Calculated properties

1. InGa2Al3P6 (Pm): DFT (LDA) computed VBM–CBM gap 1.35 eV
2. tetragonal rutile vanadium(IV) oxide: SCAN density of states within about 0.2 eV of the Fermi energy 0.456 states/eV per atom, electron spin polarization in an energy window around E_F 100 %, max. atomic spin moment m_s 1.125 μB
3. CoRhAl6 (P-6m2): DFT-PBEsol atomic volume 14.6 Å³/atom
4. SrC2-II (C2/c), -3% uniaxial strain along [001], other dimensions held: DFT-PBE harmonic mean of the directional hole effective masses 3.029 m₀, strain energy E_s 3.245 meV/atom, uniaxial stress (+ tensile, − compressive) -1.716 GPa
5. SnPbSSe (R3m, No. 160): WC ΔE_f -0.33 eV atom⁻¹
6. Ni₄Mn₃LuO₁₂ (Im-3, No. 204): PBE+U net magnetization 0.80 μB/atom
7. CsLiAg2Cl6 (I-4m2), at 1.5 GPa: DFT-PBEsol density of states within about 0.2 eV of the Fermi energy 0.218 states/eV per atom
8. double perovskite ReLiBa₂O₆: DFT-PBE atomic volume 13.8 Å³/atom
9. Zr₂NP (R-3m, No. 166): PET-OMat-S (machine-learned potential) atomic volume 15.2 Å³/atom
10. Au₅RuGd₃ (R-3, No. 148): PBE+U max. atomic spin moment m_s 6.930 μB
11. PbOsAs2 (R3m), at 4 GPa: DFT-PBEsol a 3.964 Å, unit-cell edge length c 21.36 Å, ρ 9.379 g cm⁻³, mean nearest-neighbour distance 2.430 Å, Os-site bond length averaged over the 4 nearest neighbours 2.337 Å
12. VTe2, sheet: DFT-PBEsol (remark: doubtful) density of states within about 0.2 eV of the Fermi energy 0.674 states/eV per atom, max. atomic spin moment m_s 0.625 μB
13. InGaAsSb (R3m): DFT-PBE density of states within about 0.2 eV of the Fermi energy 0.106 states/eV per atom
14. CuAgCl₂ (P4/mmm, No. 123): GW (G0W0 from PBE) computed direct band gap 1.952 eV
15. BiSbSeTe₂ (R3m, No. 160), biaxially strained by +1.2% in the (0001) plane: PBE+D3(BJ) lowest Γ-point phonon frequency excluding acoustic modes (imaginary reported as negative) 44.99 1/cm
16. GaInSe₃, sheet: PBEsol+SOC (remark: doubtful) conduction band minimum below the vacuum level 5.84 eV
17. Sn₂CuAgNi₄ (P4/mmm, No. 123): revTPSS density of states within about 0.2 eV of the Fermi energy 0.560 states/eV per atom
18. MgZnTe2 (P3m1), -2.4% biaxial strain in the (0001) plane: PBE+D3 atomic volume 29.8 Å³/atom
19. TiScN₂ (P4/mmm, No. 123): DFT (LDA) bulk modulus K 270 GPa
20. Mg3Al2N4 (C2/c), -3% uniaxial strain along [001]: DFT-PBE distance from Al to its farthest first-shell neighbor 1.952 Å, strain averaged over the two transverse directions 0.814 %
21. Ag₅La (P6/mmm, No. 191): AM05 N(E_F) 0.524 states/eV per atom
22. ordered HfSn₀.₅Si₀.₅O₄ (Cmmm, No. 65): DFT-r2SCAN energy relative to the ordered Cmm2 structure -13.11 meV/atom
23. rock-salt NaCl (Fm-3m, No. 225), uniaxial [111] strain of +3%, laterally clamped: DFT-PBE computed VBM–CBM gap 5.05 eV; vs expt.: unstrained NaCl (Fm-3m): band gap 8.9 eV
24. alpha-silver antimony disulfide (C2/c, No. 15): DFT-r2SCAN smallest first-neighbour distance of silver 2.389 Å, distance from Ag to its farthest first-shell neighbor 2.633 Å
25. Zn6S5Se (P3m1): DFT-PBEsol harmonic mean of the directional hole effective masses 0.403 m₀
26. ordered In₀.₄Ga₀.₂Al₀.₄Sb (Imm2, No. 44): DFT-PBE (remark: doubtful: the gap is so narrow that the bands may be crossed or inverted) computed direct band gap 0.086 eV
27. strontium magnesium tungstate (Fm-3m, No. 225), biaxially strained by +1.2% in the (001) plane: DFT-PBEsol computed VBM–CBM gap 2.79 eV; vs expt.: unstrained Sr2MgWO6 (phase not stated): optical gap 3.6 eV (absorption onset, approximate)
28. platinum(IV) selenide, sheet: DFT-HSE06 conduction band minimum below the vacuum level 4.19 eV
29. AlNi₆Ru (P4/mmm, No. 123): SevenNet-0 (machine-learned potential) (remark: without LO-TO splitting) maximum zone-center phonon frequency (no LO-TO splitting) 324 1/cm
30. Al₃Ni₃Zr₂Y (Cm, No. 8): PET-OMat-S (machine-learned potential) VRH shear modulus G 50.85 GPa, E_Hill 132.9 GPa, highest zone-center phonon frequency of the computed cell 335.7 1/cm, energy relative to the ordered Amm2 structure -5.705 meV/atom
31. anatase hafnium(IV) oxide: DFT (LDA) (remark: without LO-TO splitting) maximum zone-center phonon frequency (no LO-TO splitting) 671 1/cm; vs expt.: HfO2 (P21/c): highest zone-centre phonon 773 cm⁻¹ (Raman scattering)
32. rutile titanium(IV) oxide, (001)-plane biaxial strain: +1.5%, cell clamped out of plane: SevenNet-l3i5 (machine-learned potential) (remark: without LO-TO splitting) maximum zone-center phonon frequency (no LO-TO splitting) 728 1/cm; vs expt.: unstrained TiO2 (rutile, P42/mnm): highest zone-centre phonon 826 cm⁻¹ (Raman)